LDA gives Fe3Ge (space group P63/mmc) a calculated bandgap of 0.00 eV. PW91 gives a (010) film of CoFe (thickness ≈ 10 Å, indexed as {110} in the underlying cubic cell, Cu substituted for the outermost Fe) a calculated bandgap of 0.00 eV. r2SCAN gives the ordered RuGe0.5Si0.5 (001) surface (space group P21) (d_slab = 14.5 Å) a calculated bandgap of 0.00 eV. In the lab, bulk RuGe0.5Si0.5 (alloy, P213) shows a band gap of 0.2 eV (electrical transport). PBE+D2 predicts that cubic RbZnF3 has a calculated bandgap of 3.68 eV. LDA gives the TaN (10-10) surface (space group P63/mmc) (d_slab = 10.1 Å) a calculated bandgap of 0.00 eV. Experimentally, bulk TaN (ε, hexagonal B35) has a band gap of 0 eV (a metal, no gap). PBE predicts that the TlIn (11-20) surface (space group R-3m) (d_slab = 10.4 Å) has a calculated bandgap of 0.00 eV. In the lab, bulk TlIn (phase not stated) shows a band gap of 0 eV (a metal, no gap). HSE06@PBE predicts that the (001) surface of Na2Be2O3 (space group P21/c) (12.3 Å film) has a calculated bandgap of 4.59 eV. PBEsol gives the InAuPdSn (11-20) surface (space group P3m1) (d_slab = 4.2 Å) a calculated bandgap of 0.00 eV. r2SCAN predicts that the (010) surface of HfZrSe4 (space group P21/m) (4.0 Å film) has a calculated bandgap of 1.85 eV. HSE06@PBE gives ordered LiTa0.5Nb0.5O3 (space group R3) a calculated bandgap of 5.50 eV. PBE gives the AuCuSn2 (010) surface (space group Imm2) (d_slab = 15.8 Å) a calculated bandgap of 0.00 eV. LDA predicts that a sheet of Fe2AsI (space group P4mm) (1 layer) has a calculated bandgap of 0.00 eV. r2SCAN gives Th2Zn (space group I4/mcm) a calculated bandgap of 0.00 eV. r²SCAN+SOC predicts that the HfZrTiN3 (010) surface (space group Imm2) (d_slab = 4.4 Å) has a calculated bandgap of 0.00 eV. optB88-vdW gives the ordered Hf0.5Zr0.5N (110) surface (space group P4/mmm) (d_slab = 9.0 Å) a calculated bandgap of 0.00 eV. HSEsol gives ordered MoS0.5Se1.5 (space group Pmn21) a calculated bandgap of 1.31 eV.